First-principles data

| Crystal | Space group | observed | Theory | Bandgap (r2SCAN, SOC not included) [eV] |
|---|---|---|---|---|
| SrBi2Al2O7 | R32, No. 155 | - | DFT (r2SCAN) | 3.87 |
| C21H12ClN3O | P-1, No. 2 | - | DFT (r2SCAN) | 2.34 |
| Np2O5Cl4 | P-1, No. 2 | - | DFT (r2SCAN) | 1.05 |
| CaY2F8 | Cm | - | DFT (r2SCAN) | 7.85 |
| LiSrRhF6 | P312, No. 149 | - | DFT (r2SCAN) | 2.76 |
| WTeO6 | Fm-3m, No. 225 | - | DFT (r2SCAN) | 2.27 |
| TlLaSiS4 | P21, No. 4 | - | DFT (r2SCAN) | 2.91 |
| Y3BS6 | Cmc21, No. 36 | - | DFT (r2SCAN) | 2.27 |
| C12H15N3O7S | P21, No. 4 | - | DFT (r2SCAN) | 2.75 |
| BaPbBr4 | P4/mmm | - | DFT (r2SCAN) | 3.02 |
| C19H20O | Cmc21, No. 36 | - | DFT (r2SCAN) | 3.72 |
| K2Hg2PtCl8 | C2/m, No. 12 | - | DFT (r2SCAN) | 2.24 |
| NaOH (caustic soda) | P21/m, No. 11 | - | DFT (r2SCAN) | 4.30 |
| W2MoSe4S2 | P3m1, No. 156 | - | DFT (r2SCAN) | 0.77 |
| Rb3NaBr4 | Cmmm, No. 65 | - | DFT (r2SCAN) | 4.79 |
| C3H11N6O3PS2 | P-1, No. 2 | - | DFT (r2SCAN) | 3.91 |
| Rb2SnCl2F2 | I4/mmm, No. 139 | - | DFT (r2SCAN) | 2.60 |
| Ca5V3O12F | P-1 | - | DFT (r2SCAN) | 4.29 |
| BaAg2SiS4 | I222, No. 23 | BaAg2SiS4 (I-42m): band gap = 2.2 eV (powder, diffuse reflectance) | DFT (r2SCAN) | 1.37 |
| ZrCl4 (zirconium chloride) | P2/c, No. 13 | - | DFT (r2SCAN) | 3.93 |
| Rb2MgPd2O6 | C2/m, No. 12 | - | DFT (r2SCAN) | 1.87 |
| GeSi2As4 | I-42m, No. 121 | - | DFT (r2SCAN) | 0.26 |
| C17H15ClN2O5 | P-1, No. 2 | - | DFT (r2SCAN) | 1.93 |
| SrSnTeO6 | P-31c, No. 163 | - | DFT (r2SCAN) | 3.51 |